First-principles data

MnO3Tb (Pnma) by PBE+U -> volume 11.8 A^3/atom; vs measured: volume = 11.49 Å³/atom (diffraction)
CrF3 (R-3c) by r2SCANh -> volume 11.7 A^3/atom
BrFeO5Te2 (P21/c) by DFT (LDA) (remark: it relaxed far from the starting structure) -> volume 15.2 A^3/atom; vs measured: volume = 16.67 Å³/atom (291 K, diffraction)
pyrite-type MnTe2 by PBE+U -> volume 29.4 A^3/atom; vs measured: volume = 27.89 Å³/atom (diffraction)
L21 AlNbNi2 by vdW-DF2 -> volume 14.2 A^3/atom
trirutile CoO6Sb2 by HSE06+D3 (remark: D3 may have made this false) -> volume 11.0 A^3/atom; vs measured: volume = 11.14 Å³/atom (diffraction)
SiS2-type BeCl2 by DFT (r2SCAN) -> volume 23.7 A^3/atom; vs measured: volume = 22.58 Å³/atom (diffraction)
B2 AlPd by PBE0 -> volume 14.2 A^3/atom
MnP-type IrSi (Pnma) by DFT (r2SCAN) -> volume 14.1 A^3/atom; vs measured: volume = 13.99 Å³/atom (diffraction)
alpha-FeP4 by DFT-PBE -> volume 14.5 A^3/atom; vs measured: FeP4 (C2221): volume = 14.13 Å³/atom (diffraction)
type-a CuF3K by r2SCAN-L -> volume 13.3 A^3/atom; vs measured: volume = 13.49 Å³/atom (diffraction)
ClNa3O4W (P4/nmm) by DFT (LDA) -> volume 15.5 A^3/atom; vs measured: volume = 16.83 Å³/atom (293 K, diffraction)
Ba (Im-3m) by r2SCANh -> volume 66.6 A^3/atom; vs measured: volume = 62.50 Å³/atom (5 K, diffraction)
Rb2CO3 (P21/c) by hybrid DFT (HSE06) -> volume 18.7 A^3/atom; vs measured: volume = 17.98 Å³/atom (diffraction)
H3O4P (P21/c) by MS2 -> volume 10.6 A^3/atom; vs measured: volume = 9.80 Å³/atom (293 K, diffraction)
hexagonal Mn3Ge (P63/mmc) by r2SCAN+D4 -> volume 13.4 A^3/atom